DFT-r2SCAN predicts that CoCuInBi (Pmn21) has a cell parameter a of 4.004 angstrom, a b of 6.673 angstrom, a cell length c of 5.306 angstrom, a density of 10.45 g cm⁻³, a mean distance to the closest neighbouring atom of 2.611 angstrom and an avg. distance from Bi to its 7 NNs of 2.869 angstrom.

optB88-vdW gives SrPdRuGe2 (I-4m2) (remark: doubtful: it includes the strain energy of another functional's geometry) a heat of formation of -0.5 eV per atom.

DFT-r2SCAN predicts that FeIr$_{5}$ (Cm) has a volume of 14 Å³ per atom.

DFT-r2SCAN predicts that a neutral vacant magnesium site (7-fold site) in Mg$_{6}$La$_{2}$Si$_{3}$ (P31m) (66 atoms per supercell) has an average outward breathing displacement of the defect's nearest neighbours of -0.046 angstrom and a largest displacement of a host atom of 0.132 angstrom.

DFT-PBEsol predicts that Ti$_{5}$VRh$_{6}$(001) surface (Immm) (12.1 Å thick layer) has an electron work function of 4.4 eV.

DFT-PBEsol predicts that TaWN(10-10) surface (P31m) (9.0 Å thick layer) has a density of states within about 0.2 eV of the Fermi energy of 0.610 states/eV per atom.

OFR2 gives a neutral yttrium-on-indium antisite in Y$_{3}$Pd$_{2}$In$_{3}$ (P31m) (24 atoms per supercell) a density of states within about 0.4 eV of the Fermi energy of 0.591 states/eV per atom.

N12 gives sulfur-site chlorine (next to 1 Hg and 3 Zn) in Cd$_{2}$HgZn$_{3}$S$_{6}$ (P3m1) (1-in-18 replacement) (remark: doubtful) a net μ$_{spin}$ per cell of 0.026 μ_B and a highest spin moment of any atom of 0.002 μ_B.

HSE12s+SOC gives the (010) surface of SrPt2InSb (P21/m) (9.0 Å film) (remark: doubtful: the cells may differ in a second way, such as a distortion that only some of them made, so their differences needn't come from the stated change) a density of states within about 0.2 eV of the Fermi energy of 0.439 states/eV per atom.

PET-MAD-S 1.6+D3(BJ) (machine-learned potential) gives YNbIr$_{2}$Sb$_{2}$ (Pmn2$_{1}$) a bulk modulus B of 130 GPa.

MS0 gives Fe$_{6}$MnCo$_{2}$ (R-3) a density of states within about 0.4 eV of the Fermi energy of 0.611 states/eV per atom, a spin polarization ratio near the Fermi energy of 5.94 % and a highest spin moment of any atom of 2.453 μ_B.

DFT-HSE06 predicts that Ti substituting for Ba (9-fold site) in orthorhombic BaSi2 (Pnma) (1 in 8) has a calculated widest gap in the density of states around E$_{F}$ of 0.991 eV, a calculated energy gap between occupied and unoccupied states of 0.991 eV, a net μ$_{spin}$ per cell of 2 μ_B and a highest spin moment of any atom of 1.719 μ_B. Experiment gives undoped BaSi2 (Pnma) a band gap of 1.3 eV.

DFT-HSE06 predicts that a neutral C vacancy (site 1 of 4) in Hf5Ta2C7 (C2/m) (42-atom cell) has a density of states within about 0.4 eV of the Fermi energy of 0.188 states/eV per atom.

r2SCAN+D3(BJ) predicts that a sheet of TaSnS4 (C2/m) (3 layers) has a density of states within about 0.2 eV of the Fermi energy of 0.393 states/eV per atom.

DFT-r2SCAN predicts that orthorhombic inverse perovskite Ca$_{3}$SiO (Pnma) has a cell parameter a of 6.653 angstrom, a b of 9.428 angstrom, a cell length c of 6.672 angstrom, a density of 2.608 g cm⁻³, a mean distance to the closest neighbouring atom of 2.513 angstrom and an avg. distance from Si to its 12 NNs of 3.337 angstrom. Experiment gives it a = 6.666, b = 9.426, c = 6.676 Å (diffraction, on the paper's own axes).

BEEF-vdW gives Rh$_{5}$Sn (Cmmm) a density of states within about 0.4 eV of the Fermi energy of 1.209 states/eV per atom.

DFT-r2SCAN predicts that the (11-20) surface of TaNbInC (P-6m2) (4.7 Å film) has a mean distance to the closest neighbouring atom of 2.315 angstrom, a film thickness t from the outermost nuclear positions of 3.243 angstrom and a smallest interatomic separation of 2.061 angstrom.

r2SCAN+SOC predicts that a neutral vacant niobium site (site 5 of 5) in HfNb$_{11}$ (C2/m) (36-atom supercell, Nb-rich conditions) (remark: doubtful: it includes the strain energy of another functional's geometry) has a formation energy E$_{f}$ of 2.8 eV.

DFT-HSE06 predicts that Th$_{2}$Ge(101) surface (I4/mcm) (9.3 Å thick layer) has a calculated bandgap of 0.0 eV.

DFT-PBEsol predicts that SrNb$_{6}$Sn$_{6}$ (P6/mmm) has a density of states within about 0.4 eV of the Fermi energy of 0.574 states/eV per atom.

DFT-PBEsol gives Cu$_{2}$AlS$_{3}$ (Cm) a volume of 18 Å³ per atom.

SevenNet-0 (machine-learned potential) gives a neutral vacant tin site (site 1 of 2) in ScAgSn$_{2}$Se$_{4}$ (P2/m) (vs. pure elements, 32 atoms/cell) a formation energy E$_{f}$ of 0.1 eV.

DFT-r2SCAN predicts that fergusonite LuNbO$_{4}$(010) surface (C2/c) (10.8 Å thick layer) has a CBM depth below vacuum of 3.6 eV.

DFT-r2SCAN gives neutral oxygen at an interstitial site in SrAuP (I-4m2) (30 atoms per supercell) a largest displacement of a host atom of 0.254 angstrom.

r2SCAN+SOC predicts that TiWB$_{2}$(010) surface (Pmc2$_{1}$) (13.4 Å thick layer) has an electron work function of 4.5 eV.

DFT-r2SCAN gives Te substituting for At (22-fold site) in BaH2At (Cm) (1 in 8) a calculated widest gap in the density of states around E$_{F}$ of 2.971 eV and a calculated energy gap between occupied and unoccupied states of 0.000 eV.

r2SCAN+D3(BJ) predicts that Si substituting for Al in Sr3Al2SnO9 (P-3m1) (16.7% Si) (remark: doubtful: the average over energy may be far from the value at the Fermi level itself, and can even change the other way) has a density of states within about 0.4 eV of the Fermi energy of 0.495 states/eV per atom.

r2SCAN+D3(BJ) predicts that N substituting for O (site 1 of 4) in SrSnO3 (C2221) (1 in 24) has a substitution energy of 5.3 eV.

SG4 predicts that SrLaCuSe$_{3}$(010) surface (P2$_{1}$/m) (10.3 Å thick layer) (remark: doubtful: it includes the strain energy of another functional's geometry) has a surface energy σ of 0.7 J/m^2.

DFT-PBEsol predicts that a neutral vacant copper site in KCuH$_{2}$ (C2/m) (32 atoms per supercell) has a calculated energy gap between occupied and unoccupied states of 0.000 eV.

DFT (LDA) gives a two-dimensional structure of WSnS$_{4}$ (C2/m) (1-layer-thick film) (remark: doubtful) an electron work function of 6.1 eV.

PBEsol+DMFT predicts that RhNi$_{3}$(111) surface (Pm-3m) (4.1 Å thick layer) has a max. long-lived d moment (PM state) of 0.418 μ_B, a largest instantaneous d-electron local moment of 1.232 μ_B and a quasiparticle mass enhancement factor m*/m$_{b}$ of 2.233.